Computed values

With PBE0+SOC, we obtain for Cd₂ScBiO₆ (cadmium scandium bismuth oxide) [#146] a volume of 12.8 Å³ per atom.
Calculations on ordered GaTe₀.₅Se₀.₅ [#160] with rev-vdW-DF2 yield a volume of 27.8 Å³ per atom.
Calculations on CuAgZnSiSe4 [I-4] with r2SCAN meta-GGA yield a volume of 22.6 Å³ per atom.
Calculations on the Pt-Ga compound Pt₃Ga [#69] with DFT (PBEsol) yield a volume of 14.9 Å³ per atom. Experimentally, Pt3Ga (P4/mbm) has a volume of 14.76 Å³/atom (diffraction).
With MACE-MPA-0 (machine-learned potential), we obtain for the Ta-Ru-Ni-Sn compound Ta₂RuNiSn₂ [#122] a volume of 18.8 Å³ per atom.
Calculations on LiCuAl₂Se₄ (lithium copper aluminum selenide) [#121] with r2SCAN meta-GGA yield a volume of 22.1 Å³ per atom.
Calculations on SnTe (tin telluride) [#186] with r2SCAN+rVV10+SOC yield a volume of 33.8 Å³ per atom. In the lab, SnTe (Fm-3m) shows a volume of 31.45 Å³/atom (diffraction).
With r2SCAN meta-GGA, we obtain for BeCdSn₂P₄ (beryllium cadmium tin phosphide) [#82] a volume of 22.5 Å³ per atom.
Calculations on Pd₂Si (palladium silicide) [#225] with MACE-MPA-0 (machine-learned potential) yield a volume of 15.7 Å³ per atom. When Pd2Si (P-62m) is measured, the volume is 13.94 Å³/atom (diffraction).
Calculations on Sc2SnSb [R-3m] with SevenNet-0 (machine-learned potential) (remark: doubtful: it relaxed to a cell whose proportions differ from the given one's by over 8%) yield a volume of 25.2 Å³ per atom.
With r2SCAN+D3(BJ), we obtain for InGaSe2I2 [Cm] (+0.75% biaxial strain in the (010) plane) a volume of 33.9 Å³ per atom.
Calculations on the Nb-Ir-Ti-Al compound NbIrTiAl [#216] with OFR2 (remark: not the ground state) yield a volume of 15.6 Å³ per atom.
With r2SCAN+D4, we obtain for InBSb₂ [#115] (-1% uniaxial strain along [100]) a volume of 25.4 Å³ per atom.
With SevenNet-0 (machine-learned potential), we obtain for the Ag-Ni-Al compound Ag₂NiAl₃ [#123] (remark: doubtful: it relaxed to a cell whose proportions differ from the given one's by over 8%) a volume of 15.4 Å³ per atom.
With PET-MAD-S 1.6 (machine-learned potential), we obtain for NH₄At [#44] (-2% biaxial strain in the (001) plane) a volume of 17.5 Å³ per atom.
Calculations on the Ru-Al compound Ru₇Al [#225] with PET-MAD-S 1.6 (machine-learned potential) yield a volume of 13.6 Å³ per atom.